Computed values

Task: estimate the HSE06 result for ZrRu2Si2 (space group I4/mmm).
Answer: theoretical electronic band gap 0.00 eV

Task: estimate the HSE06 result for Hg₂Ta₂F₁₁ (space group C2/c).
Answer: theoretical electronic band gap 1.48 eV

Q: What does r2SCAN give for Ca2AgGa3 (space group Cm)?
A: The theoretical electronic band gap is 0.00 eV.

Task: estimate the HSE06 result for SrPTe₃ (space group P2₁/c).
Answer: theoretical electronic band gap 1.85 eV

Task: estimate the HSE06 result for Cr₂ZrO₈ (space group P3̄m1).
Answer: theoretical electronic band gap 3.33 eV

Q: What does r2SCAN give for La₂Pt₂Ag₃ (space group C2/m)?
A: The theoretical electronic band gap is 0.00 eV.

Task: estimate the HSE06 result for CsC₂N₂I₃ (space group Pmmn).
Answer: theoretical electronic band gap 4.33 eV

Q: What does HSE06 give for TiCl2 (space group Pc)?
A: The theoretical electronic band gap is 1.91 eV.

Task: estimate the HSE06 result for HgAsBr (space group P2₁/m).
Answer: theoretical electronic band gap 1.81 eV

Q: What does r2SCAN give for Ba₄HfNb₉O₁₈ (space group P4/mmm)?
A: The theoretical electronic band gap is 0.00 eV.

Task: estimate the r2SCAN result for Ca₂AgGa₃Al₄ (space group P4̄m2).
Answer: theoretical electronic band gap 0.00 eV

Q: What does HSE06 give for AgV₄Te₈ (space group F4̄3m)?
A: The theoretical electronic band gap is 0.00 eV.

Task: estimate the HSE06 result for Zn₃V₂O₈ (space group C2/c).
Answer: theoretical electronic band gap 4.61 eV
In the lab, Zn3V2O8 (Cmce) shows a band gap of 2.96 eV (powder, UV-vis absorption edge with integrating sphere).

Task: estimate the HSE06 result for RaCoO3 (space group P63/mmc).
Answer: theoretical electronic band gap 2.69 eV

Q: What does HSE06 give for AlNbO4 (space group Pbcn)?
A: The theoretical electronic band gap is 4.25 eV.

Task: estimate the HSE06 result for PbTiF₅ (space group C2/c).
Answer: theoretical electronic band gap 3.50 eV

Q: What does HSE06 give for Y₂V₂O₇ (space group P1̄)?
A: The theoretical electronic band gap is 1.63 eV.

Task: estimate the r2SCAN result for La₈FeAg₂ (space group C2/m).
Answer: theoretical electronic band gap 0.00 eV

Task: estimate the r2SCAN+rVV10 result for NaZnGaBr₄ (space group P2₁/m).
Answer: theoretical electronic band gap 3.42 eV

Q: What does HSE06 give for BaCo₂Ge₂ (space group I4/mmm)?
A: The theoretical electronic band gap is 0.00 eV.

Task: estimate the HSE06 result for AgBSe2 (space group Cc).
Answer: theoretical electronic band gap 1.93 eV

Task: estimate the HSE06 result for La3Cd2Sb3O14 (space group R-3m).
Answer: theoretical electronic band gap 3.70 eV

Q: What does HSE06 give for LiUCl4 (space group I41/a)?
A: The theoretical electronic band gap is 3.41 eV.

Q: What does HSE06 give for Bi2ClF5 (space group Immm)?
A: The theoretical electronic band gap is 4.99 eV.